Simulation summary

## NaTlCu12Al16Th2O48 (Cmmm)
r2SCAN results
density: 6.05 g/cm³
energy above competing phases: 22 meV/atom
cohesive energy: 5.44 eV/atom

## MgAl<sub>2</sub>CS<sub>2</sub> (P-3m1)
r2SCAN+rVV10 results
calculated least direct gap: 1.59 eV

## Ca<sub>3</sub>C<sub>3</sub>Se (P-6m2)
r2SCAN results
magnetic moment: 0.00 μB/atom

## VAlB4 (Cmcm)
r2SCAN results
density: 4.12 g/cm³
energy above competing phases: 3 meV/atom
states at Fermi level: 0.03 per eV per atom

## Cs2BaSiO4 (Cmce), (101) surface
r2SCAN results
surface energy: 0.50 J/m2

## Sm3Ni3Sb4 (I-43d), (110) surface
r2SCAN results
remark: on (110)
barrier to splitting gaseous NH3 in r2SCAN: 0.00 eV

## SrCa2Al2N4 (C2)
an estimate of Ce³⁺'s light (PBEsol ΔSCF and a learned potential's force constants) results
estimated Stokes shift of Ce³⁺: 0.26 eV
estimated width of each of Ce³⁺'s two emission bands at 300 K: 214 meV

## Na3Li4SrAg2Mg2Te8 (C2)
r2SCAN results
volume: 28.1 Å³/atom

## Sr<sub>3</sub>Be<sub>2</sub>ZnSi<sub>3</sub> (311) (Cmcm)
r2SCAN results
surface energy: 1.01 J/m2

## TlTe2 (I4/mcm), (101) surface
r2SCAN results
work function: 4.64 eV

## Cu<sub>2</sub>ReCl<sub>6</sub> (R-3)
r2SCAN+rVV10 results
largest atomic moment: 1.72 μB
magnetisation: 0.00 T
lead of parallel spins over the best other order: -25 meV per magnetic atom

## YAl(BO<sub>3</sub>)<sub>2</sub> (R-3)
PBEsol, at the ground state's structure results
estimated depth of Ce³⁺'s 5d level below the conduction band: 0.96 eV

## Th<sub>5</sub>Ni<sub>2</sub>Sb<sub>4</sub>Te<sub>4</sub> (I-4)
r2SCAN+rVV10 results
formation energy: -1.08 eV/atom

## LiInI<sub>2</sub> (301) (I-42d)
r2SCAN+rVV10 results
remark: perhaps lowered by a distortion
surface energy: 0.21 J/m2

## CsSmMgSe<sub>3</sub> (Cmcm)
HSE06 results
remark: 4f levels left out
calculated least direct gap: 3.30 eV
calculated band gap with spin-orbit coupling: 3.10 eV

## Y4Bi2O (I4/mmm)
r2SCAN+rVV10 results
calculated band gap: 0.00 eV

## SnSi<sub>9</sub> (010) (C2/m)
r2SCAN results
surface energy: 1.31 J/m2

## Sr2PbO4 (Pbam), element: O, temperature: 1200, vacancies: 2
PET-OMAD corrected by PBEsol, by classical dynamics results
log10 of O's ionic conductivity (or its upper limit) at 1200 K with 2% of its sites empty, in dynamics under a potential corrected by DFT: -1.47 S/cm
activation energy of O's diffusion with 2% of its sites empty, in dynamics under a potential corrected by DFT: 0.87 eV

## Ba<sub>3</sub>In<sub>3</sub>Ge<sub>2</sub>TaO<sub>14</sub> (P321)
HSE06 results
calculated least direct gap: 4.50 eV
calculated band gap with spin-orbit coupling: 4.47 eV
density: 5.88 g/cm³
energy above competing phases: 21 meV/atom

## KIn<sub>6</sub>SbAs<sub>4</sub>Te<sub>2</sub> (P-4m2)
r2SCAN results
volume: 31.8 Å³/atom

## Nb<sub>4</sub>IrB<sub>4</sub> (Immm), element: Ir
r2SCAN results
surface energy of the lowest termination of the easiest face: 2.85 J/m²
work function of the lowest termination of the easiest face: 4.51 eV
share of Ir in the easiest face as seen from above: 38 %

## CuCd16Ge8Si8P31 (P1)
r2SCANh results
magnetic moment: 0.00 μB/atom

## KLiTiSiO<sub>5</sub> (P4/nmm)
r2SCAN results
magnetic moment: 0.00 μB/atom

## CsBa<sub>2</sub>Ta<sub>2</sub>O<sub>6</sub>(BO<sub>3</sub>) (P-42<sub>1</sub>m)
r2SCAN results
density: 6.47 g/cm³
energy above competing phases: 51 meV/atom
cohesive energy: 6.52 eV/atom